Task: estimate the HSE06@PBE result for Ba3SrNb2O9 in P63/mmc.
Answer: calculated band gap 5.25 eV

Task: estimate the DFT-LDA result for Mn2ZnS3 in Immm (remark: not the ground state).
Answer: electronic DOS in a window of about ±0.2 eV centered on the Fermi energy 0.596 states/eV per atom, degree of spin polarisation around E_F -26.39 % and highest spin moment of any atom 3.630 μ_B

Task: estimate the GFN1-xTB (tight binding) result for a two-dimensional crystal of MoSe2 (ε_biax = -2% in plane).
Answer: E_strained − E_unstrained 7.925 meV per atom and avg. in-plane σ_2D (tension > 0) -2.014 N/m

Task: estimate the rev-vdW-DF2 result for B2Te5 in I4/m.
Answer: conduction-band effective mass 0.35 m_e

Q: What does r2SCAN meta-GGA give for Li2TaNbO6 in R3 (at a pressure of 8 GPa)?
A: The cell volume per atom is 10.0 Å³ per atom.

Q: What does DFT-LDA give for a sheet of WSSe (remark: without LO-TO splitting)?
A: The maximum zone-center phonon frequency (no LO-TO splitting) is 424 1/cm.

When unstrained YVO3 (orthorhombic distorted perovskite, Pnma) is measured, the band gap is 1.6 eV (single crystal, spectroscopic ellipsometry).
Q: What does DFT (PBEsol) give for YVO3 in Imma (under uniaxial strain of +2% in the [010] direction)?
A: The calculated band gap is 0.00 eV.

Q: What does AM05 give for antifluorite Li2S (biaxial ε_∥ = +2%, (001) plane)?
A: The min. optical phonon freq. at Γ (imag. as negative) is 303.3 1/cm, the mean clamped-ion dielectric constant is 3.850, the orientationally averaged refractive index in the long-wavelength limit is 1.962 and the n_e − n_o is -0.006.

Q: What does PBEsol+D3(BJ) give for GeSiO4 in C2 (+4.5% biaxial strain in the (001) plane, other dimensions held)?
A: The calculated band gap is 4.13 eV.

Task: estimate the revPBE result for In3PSb2 in P3m1.
Answer: electronic DOS in a window of about ±0.2 eV centered on the Fermi energy 0.048 states/eV per atom

Task: estimate the AM05 result for NiB in Pnma.
Answer: electronic DOS in a window of about ±0.2 eV centered on the Fermi energy 0.397 states/eV per atom

Task: estimate the r2SCAN meta-GGA result for ZrTiWC in P-6m2.
Answer: electronic DOS in a window of about ±0.2 eV centered on the Fermi energy 0.798 states/eV per atom

Q: What does r2SCAN meta-GGA give for Zr4GeAs7 in Pm?
A: The mean radius of the first coordination shell around the arsenic site is 2.830 Å.

Q: What does DFT (PBEsol) give for W4N3 in I4/mmm?
A: The electronic DOS in a window of about ±0.2 eV centered on the Fermi energy is 0.683 states/eV per atom.

As measured, SiC (adamantine) has a Debye temperature of 1185 K (single crystal). As measured, SiC (phase not stated) has a Poisson's ratio of 0.17 (ceramic grade SiC-1), a longitudinal speed of sound of 12021 m/s (ceramic, direct sintered, density 3.147 g/cm3, ultrasonic) and a transverse speed of sound of 7220 m/s, or 7.22 km/s (ceramic, sintered plate, average of nine points, ultrasonic pulse-echo).
Q: What does DFT (PBE) give for SiC in P-6m2?
A: The stiffness matrix element C33 is 514.9 GPa, the stiffness matrix element C44 is 105.8 GPa, the ν_H is 0.177, the polycrystalline longitudinal sound velocity is 11.57 km/s, the transverse sound velocity v_t of the polycrystalline aggregate is 7.250 km/s and the Debye temperature from elastic constants is 1066 K.

Task: estimate the HSEsol result for AlB2N3 in Amm2.
Answer: calculated band gap 3.75 eV

Task: estimate the r2SCAN meta-GGA result for NiIn2O4 spinel.
Answer: magnetic moment per atom 0.29 Bohr magnetons per atom

Task: estimate the HSE06 hybrid DFT result for Mg2Cd2HgS5 in R3m.
Answer: calculated band gap 1.95 eV

Task: estimate the CHGNet 0.3.0 (machine-learned potential) result for IrCoAl2 in P4/mmm (+2.4% uniaxial deformation along [100], cell otherwise fixed).
Answer: E_strained − E_unstrained 5.164 meV per atom and σ (uniaxial, tension positive) 4.954 GPa

Task: estimate the MACE-MPA-0 (machine-learned potential) result for Ta2Nb2Mo2C3 in C2/m (biaxial ε_∥ = +1.5%, (001) plane).
Answer: E_strained − E_unstrained 8.346 meV per atom and average in-plane normal stress (+ tensile, − compressive) 6.365 GPa

Q: What does PBE+D3(BJ) give for InB5N6 in Amm2?
A: The volumetric mass density is 3.329 g/cc, the mean nearest-neighbour (NN) spacing is 1.496 Å, the a is 6.669 Å, the b is 2.625 Å, the lattice constant c is 14.41 Å and the average In-site bond length (3 nearest neighbors) is 1.894 Å.

Q: What does LDA (VWN) give for L10 NiFe (remark: doubtful: it includes the strain energy of another functional's geometry)?
A: The total energy with respect to the R-3m structure is -99.50 meV per atom.

Q: What does GFN1-xTB (tight binding) give for BN in P-6m2 (biaxial ε_∥ = +2%, (0001) plane) (remark: doubtful)?
A: The conduction-band effective mass is 1.56 m_e.

Q: What does rev-vdW-DF2 give for Mo6SbS8 in R-3?
A: The calculated band gap is 0.00 eV.